Computed values

We ran vdW-DF-cx on ScCu₃In₂O₆ (space group C2/m, no. 12) (+2.4% biaxial strain in the (001) plane) and found that its computed smallest valence-to-conduction band gap at the same k-point is 1.177 eV.
When a sheet of SrSnF2I2 is calculated with PBEsol, the computed smallest valence-to-conduction band gap at the same k-point is 2.473 eV.
When YInAl2O6 (space group R32) (on the lattice of LaYAl2O6) is calculated with rSCAN, the computed smallest valence-to-conduction band gap at the same k-point is 2.733 eV.
When W₂SSeTe₂ (space group P3m1, no. 156) is calculated with rev-vdW-DF2, the computed smallest valence-to-conduction band gap at the same k-point is 1.105 eV.
We ran GW (G₀W₀@LDA) on K₂PtC₂ (space group P3̄m1, no. 164) and found that its computed smallest valence-to-conduction band gap at the same k-point is 1.752 eV.
When Li₂AgAlN₂ (space group Pmn2₁, no. 31) (at 12 GPa) is calculated with PBE0@PBE, the computed smallest valence-to-conduction band gap at the same k-point is 1.973 eV.
When Ba₂HfZrO₆ (space group P4/mmm, no. 123) (at 4.5 GPa) is calculated with PBE0@PBE, the computed smallest valence-to-conduction band gap at the same k-point is 6.115 eV.
We ran GLLB-SC on Mg2SiO4 (space group Fd-3m) and found that its computed smallest valence-to-conduction band gap at the same k-point is 8.739 eV. Experimentally, Mg2SiO4 (forsterite, Pnma) has a band gap of 7.8 eV.
We ran HSE06@PBE on CaZrO₃ (calcium zirconium trioxide) (space group P4mm, no. 99) (on the lattice of PbZrO3) and found that its computed smallest valence-to-conduction band gap at the same k-point is 5.536 eV.
When InGaAl₂N₄ (space group P4̄2m, no. 111) (+1% biaxial strain in the (001) plane, other dimensions held) is calculated with PBE0, the computed smallest valence-to-conduction band gap at the same k-point is 3.712 eV.
When Ba3PbS4 (space group Pm-3m) is calculated with B3LYP, the computed smallest valence-to-conduction band gap at the same k-point is 2.842 eV.
When Mg₃Zr₂O₇ (space group Cmc2₁, no. 36) is calculated with HSEsol, the computed smallest valence-to-conduction band gap at the same k-point is 6.035 eV.
When Al₂GeSiO₇ (space group Cm, no. 8) is calculated with PBEsol, the computed smallest valence-to-conduction band gap at the same k-point is 3.680 eV.
We ran PBE on Rb₂PbSnBr₆ (space group P4/mmm, no. 123) (on the lattice of Rb2PbSnI6) and found that its computed smallest valence-to-conduction band gap at the same k-point is 1.667 eV.
We ran HSE06@PBE on HfSiO₄ (hafnium(IV) silicate) (space group Cmmm, no. 65) (+1.5% shear strain between [010] and [100]) and found that its computed smallest valence-to-conduction band gap at the same k-point is 3.783 eV.
When TaNbO₅ (space group C2/m, no. 12) (at 4 GPa) is calculated with HSE06@PBE, the computed smallest valence-to-conduction band gap at the same k-point is 3.760 eV.
When SnGe4Se2Te3 (space group I4mm) is calculated with PBE, the computed smallest valence-to-conduction band gap at the same k-point is 0.486 eV.
When HfZrTi₂O₈ (space group P4̄m2, no. 115) (-2.4% biaxial strain in the (110) plane) is calculated with GW (G₀W₀@PBE), the computed smallest valence-to-conduction band gap at the same k-point is 4.027 eV.
When Ag₂Se (disilver selenide) (space group Pn3̄m, no. 224) is calculated with PBEsol, the computed smallest valence-to-conduction band gap at the same k-point is 1.417 eV. In experiments on Ag2Se (P212121), the band gap is 0.2 eV (polycrystal).
When monoclinic hafnium(IV) oxide (space group P2₁/c, no. 14) (+5.4% shear strain between [001] and [010]) is calculated with PBE0@PBE, the computed smallest valence-to-conduction band gap at the same k-point is 6.714 eV. Experiment gives unstrained HfO2 (monoclinic, P21/c) a smallest direct gap of 5.61 eV (powder, 300 K, diffuse reflectance).
When PbZnSe₂ (space group P6̄m2, no. 187) is calculated with PBEsol, the computed smallest valence-to-conduction band gap at the same k-point is 0.292 eV.
We ran LDA on HfSiC2 (space group R3m) and found that its computed smallest valence-to-conduction band gap at the same k-point is 1.188 eV.
When CaHfTa₂O₈ (space group P2, no. 3) (-2.4% uniaxial strain along [001]) is calculated with HSE06@PBE, the computed smallest valence-to-conduction band gap at the same k-point is 5.988 eV.
When GaAlN₂ (space group P3m1, no. 156) (+2% biaxial strain in the (0001) plane) is calculated with PBE, the computed smallest valence-to-conduction band gap at the same k-point is 2.644 eV.